DFT results

chromium diboride [No. 194] / DFT (r2SCAN) / mean atomic volume 8 Å³ per atom; vs experimental value: CrB2 (P6/mmm): volume 7.82 Å³/atom (diffraction)
K3LiGe2Si2 [Pnma] / DFT (r2SCAN) / density 2.35 g/cm³ / energy relative to competing phases 10 meV per atom / cohesive energy Ec 2.90 eV/atom
(112)-oriented CoNiIr2 surface [No. 119] / DFT (r2SCAN) / electron work function 5.3 eV
SnWO3 [No. 129] / r2SCAN+rVV10 / density 6.28 g/cm³ / energy relative to competing phases 250 meV per atom / cohesive energy Ec 5.74 eV/atom / density of states at the Fermi level 0.17 per eV per atom
(113)-oriented Zr4PtSi4 surface [No. 38] / DFT (r2SCAN) / surface energy per unit area 2.0 J/m2
Bi4Se5 [No. 11] / r2SCAN+rVV10 / mean atomic volume 30 Å³ per atom
Ni2TiTe3 [No. 11] / r2SCAN+rVV10 / net magnetic moment μ 0.0 μB/atom
TiFeAs2 [No. 164] / DFT (r2SCAN) / largest site-resolved magnetic moment 2.85 μ_B / net magnetization 0.00 T / absolute value of the spin polarization at EF 0.00 % / energy of the lowest non-ferromagnetic order relative to the ferromagnetic state -94 meV per magnetic atom